- (100) Al5 Cd2 surface (I4/mmm, #139), 4.4 Å film: PBEsol average nearest-neighbor distance 2.838 Å, vertical distance between the film's topmost and bottommost nuclei 3.035 Å, shortest interatomic distance 2.754 Å
- TiVP2Te6 (C2), sheet, 1 layer: rVV10 workfunction 4.55 eV
- (110) Nb1 Si4 Ti1 surface (F222, #22), 4.1 Å film: r²SCAN surface energy 2.00 J/m^2
- (010) alpha-lead fluoride surface (Pnma, #62), 5.8 Å film: RPBE (remark: doubtful: it includes the strain energy of another functional's geometry) surface energy 0.17 J/m^2
- (11-20) ordered Mg0.25Cd0.25Zn0.5O surface (P3m1, #156), 5.0 Å film: LDA E_vac − E_VBM 5.67 eV
- ordered Mg0.75Zn0.25O (R-3m, #166), H substitutional on O (H_O) (next to 3 Mg and 3 Zn), 1 in 16: PBEsol unit cell dimension a 3.006 Å, unit-cell parameter c 29.46 Å, ⟨dNN⟩ (dopant site, 6-fold coordination) 2.186 Å, lattice volume change on a per-atom basis 1.748 %
- anatase hafnium oxide (I4_1/amd, #141), neutral Hf vacancy (V_Hf), 30-atom cell: r²SCAN total spin magnetic moment of the cell 4 Bohr magnetons, maximum local spin moment 0.625 Bohr magnetons
- Hf3Si3N8 (R3), neutral Si vacancy, 28-atom cell, from the pure elements: PET-OMat-S (machine-learned potential) formation energy 7.49 eV
- Ga1 In1 S3 (P1, #1), Pb substitutional on In (Pb_In) (4-fold site), 1 in 6: PBE+D3 (remark: doubtful: it includes the strain energy of another functional's geometry) energy of substitution 1.46 eV
- 2H-niobium disulfide (P6_3/mmc, #194), 2D sheet, 4 layers: rev-vdW-DF2 workfunction 6.30 eV
- PbO (P4/nmm), sheet, 3 layers: r2SCAN+rVV10 calculated energy band gap 1.91 eV; vs lab value: bulk PbO (tetragonal alpha-PbO, P4/nmm): band gap = 1.9 eV (optical measurement)
- Ba3Zr2Nb2O12 (R-3m): PBEsol heat of formation -3.16 eV atom⁻¹
- N2 Ta1 W1 (P-6m2, #187), neutral N self-interstitial (N_i), 36-atom cell: PBE density of states within about 0.4 eV of the Fermi energy 0.350 states/eV per atom
- S3 Ta1 Te1 W1 (P3m1, #156), Cl substitutional on S (Cl_S) (site 3 of 3), 8.33% Cl: optB86b-vdW density of states within about 0.4 eV of the Fermi energy 0.310 states/eV per atom
- rock-salt TbSe (Fm-3m): PBEsol heat of formation -1.94 eV atom⁻¹
- BiSb3Se3Te3 (P1): PBE+D3(BJ) unit cell dimension a 4.180 Å, length of lattice vector b 7.226 Å, unit-cell parameter c 10.12 Å
- niccolite (nickel arsenide), (11-20) slab, 5.5 Å film: PBEsol surface energy 1.28 J/m^2
- (100) Cd3 S1 Se1 Te1 surface (Imm2, #44), 8.9 Å film: HSE06@PBE calculated energy band gap 1.82 eV
- 1T-tin diselenide (P-3m1, #164): PET-OMat-S (machine-learned potential) (remark: doubtful: it includes the strain energy of another functional's geometry) heat of formation -0.32 eV atom⁻¹; vs lab value: formation enthalpy = -124.7 kJ/mol (298 K)
- (10-10) Al2 Ru1 surface (P-3m1, #164), 4.9 Å film: PBEsol average nearest-neighbor distance 2.453 Å, vertical distance between the film's topmost and bottommost nuclei 3.681 Å, shortest interatomic distance 2.436 Å
- Cu1 In2 O4 (I4_1/amd, #141), neutral interstitial Li (Li_i), 28-atom cell, from the pure elements: r²SCAN (remark: doubtful: it includes the strain energy of another functional's geometry) formation energy -2.94 eV
- (100) ordered TlAl0.5In0.5Se2 surface (I-42m, #121), 12.0 Å film: rev-vdW-DF2 calculated minimum direct energy gap 0.853 eV
- α-titanium tribromide, 2D sheet, 2 layers: r2SCAN+rVV10 net magnetization 0.25 μB/atom
- (11-20) 2H-ScCuO2 surface (P6_3/mmc, #194), 8.0 Å film: rigid-ion Morse (force field) surface energy 1.17 J/m^2